[QSGW] Ba2BiInSe5 (Cmc2_1), geometry: r2SCAN-rVV10: theoretical bandgap energy = 2.41 eV [experiment: band gap 1.4 eV]
[OFR2] Cu2Sb (P4/nmm): lattice parameter a = 3.967 Å, cell parameter along the c axis = 6.037 Å [experiment: a = 4.001, c = 6.104 Å (diffraction)]
[B3LYP] Heusler LiPd2Ge (Fm-3m): lattice parameter a = 6.129 Å [experiment: a = 6.008 Å (Heusler L21, 300 K, powder XRD)]
[rev-vdW-DF2] BaIn2O4 (P2_1/c): theoretical bandgap energy = 1.30 eV [experiment: band gap 2.8 eV (monoclinic, powder, diffuse reflectance)]
[r²SCAN+rVV10] K6Yb3P5S20 (C2/c): lattice parameter a = 26.977 Å, unit cell dimension b = 12.537 Å, cell parameter along the c axis = 25.183 Å, unit-cell angle β = 118.15 degrees
[vdW-DF3-opt2] TaCl5 (C2/m): lattice parameter a = 18.185 Å, unit cell dimension b = 17.688 Å, cell parameter along the c axis = 5.762 Å, unit-cell angle β = 90.48 degrees
[rev-vdW-DF2] Tl2BiP2S7 (C2/c): lattice parameter a = 23.133 Å, unit cell dimension b = 6.705 Å, cell parameter along the c axis = 18.491 Å, unit-cell angle β = 120.97 degrees
[HSE06+D3] NiSO4 (nickel(II) sulfate) (Cmcm) (remark: D3 may have made this false): theoretical bandgap energy = 5.07 eV
[GGA-PBE] orthorhombic germanium monosulfide: ΔE_f = -0.27 eV atom⁻¹ [experiment: formation enthalpy -69 kJ/mol (orthorhombic)]
[GGA-PBE] LaPdBi (F-43m): volume = 28.1 Å3/atom
[AM05] Li2EuGeS4 (I-42m): total magnetic moment per atom = 0.87 μB/atom
[SCAN] chalcopyrite manganese germanium diphosphide: theoretical direct gap E_g^dir = 1.40 eV
[SCAN] Ag3PO4 (silver orthophosphate) (P-43n): ΔE_f = -1.22 eV atom⁻¹ [experiment: formation enthalpy -1005 kJ/mol (298 K)]
[QSGW with the vertex] SrBi2O6 (P-31m), geometry optimized with r2SCAN: theoretical direct gap E_g^dir = 3.86 eV
[optB86b-vdW] hexagonal Laves phase LaOs2: ΔE_f = -0.07 eV atom⁻¹
[GGA-PBEsol] hauerite (manganese disulfide): ΔE_f = -0.58 eV atom⁻¹ [experiment: formation enthalpy -210 kJ/mol (298 K, thermochemical tables)]
[rev-vdW-DF2] CrF3 (chromium trifluoride) (R-3c): lattice parameter a = 4.933 Å, cell parameter along the c axis = 13.311 Å [experiment: a = 4.98, c = 13.22 Å (trigonal)]
[GGA-PBEsol] chalcopyrite silver aluminium telluride: ΔE_f = -0.29 eV atom⁻¹
[r²SCAN0] half-Heusler HfCoSb (F-43m): C33 = 331 GPa, C44 = 89.0 GPa, C66 = 89.0 GPa
[r²SCAN+D4] Fe3P (I-4): lattice parameter a = 9.085 Å, cell parameter along the c axis = 4.362 Å [experiment: a = 9.107, c = 4.46 Å (tetragonal)]
[HSE06 hybrid DFT] GaV4S8 (F-43m): theoretical bandgap energy = 1.16 eV [experiment: band gap 0.2 eV (single crystal, 300 K, extrapolation of the optical conductivity edge)]
[HSE06+D3] TaFe2 (P63/mmc): volume = 13.6 Å3/atom
[r²SCAN+rVV10] lillianite (Pb3Bi2S6): theoretical direct gap E_g^dir = 0.92 eV
[HSEsol] hexagonal lanthanum oxysulfide: lattice parameter a = 4.014 Å, cell parameter along the c axis = 6.885 Å [experiment: a = 4.051, c = 6.943 Å (A-type rare earth oxide)]
[optB88-vdW] alunite (KAl3(SO4)2(OH)6): compression modulus = 67 GPa
[revPBE] Ca2AlTaO6 (P21/c): high-frequency dielectric constant ε_∞ = 4.28
[BEEF-vdW] skutterudite CeOs4P12: lattice parameter a = 8.123 Å [experiment: a = 8.075 Å (skutterudite)]
[r²SCANh] Ca2AlNbO6 (P2_1/c): volume = 11.0 Å3/atom
[r²SCAN0] wolframite-type magnesium molybdate (remark: of the electrons alone, at long wavelengths): RI = 2.01, birefringence = 0.209 [experiment: MgMoO4 (C2/m): refractive index 1.83 (powder, at 589 nm, middle principal value, grain immersion in white light)]
[PET-MAD (a learned potential that was trained on r²SCAN), at its own relaxed structure and not DFT's] B20 RuGe: volume = 14.4 Å3/atom
[GGA-PBE] marcasite-type ruthenium diantimonide (Pnnm): volume = 21.9 Å3/atom [experiment: volume 21.05 Å³/atom (diffraction)]
[revPBE] Tm2ZnS4 (Pnma): ΔE_f = -1.67 eV atom⁻¹